We ran DFT-r2SCAN on AlTa (space group P4/nmm) and found that its atomic volume is 17 A^3/atom.

When IrMn3 (space group Pm-3m) is calculated with DFT-PBEsol, the atomic volume is 11 A^3/atom.

When B11 AgTi (space group P4/nmm) is calculated with SCAN, the atomic volume is 17 A^3/atom. In the lab, AgTi (P4/mmm) shows a volume of 17.17 Å³/atom (diffraction).

When CuAgHgSiSeTe3 (space group P1) is calculated with PET-OMAD-S (machine-learned potential), the atomic volume is 28 A^3/atom.

We ran MACE-MPA-0 (machine-learned potential) on AuMn3N (space group Pm-3m) (remark: not the ground state) and found that its atomic volume is 13 A^3/atom.

We ran DFT-HSE06 on Ba3Ga2O6 (space group I4/mmm) and found that its atomic volume is 15 A^3/atom.

When PdTiZr (space group P4/nmm) is calculated with DFT-PBEsol, the atomic volume is 17 A^3/atom.

We ran DFT-r2SCAN on rock-salt titanium(IV) carbide (space group Fm-3m) and found that its atomic volume is 10 A^3/atom. Experimentally, TiC (Fm-3m) has a volume of 10.13 Å³/atom (diffraction).

We ran SevenNet-0 (machine-learned potential) on CsF6LiPd (space group P312) and found that its atomic volume is 18 A^3/atom.

When PdPtSi (space group P4/nmm) is calculated with r²SCAN-L, the atomic volume is 15 A^3/atom.

We ran DFT-r2SCAN on Ag2Cu2S4Ti (space group I-42m) and found that its atomic volume is 20 A^3/atom.

When KSnSe2S (space group P-1) is calculated with DFT-r2SCAN, the atomic volume is 31 A^3/atom.

When Cu2SiO3 (space group Cmc21) (+0.8% biaxial strain in the (100) plane) is calculated with PET-MAD-S 1.6+D3(BJ) (machine-learned potential), the atomic volume is 12 A^3/atom.

We ran DFT-r2SCAN on ordered Mg0.6Hg0.4Se (space group I-4m2) and found that its atomic volume is 28 A^3/atom.

We ran r²SCAN+D3(BJ) on ordered ReS1.25Se0.75 (space group P3m1) and found that its atomic volume is 19 A^3/atom.

When FHNa (space group C2/m) is calculated with rev-vdW-DF2, the atomic volume is 13 A^3/atom.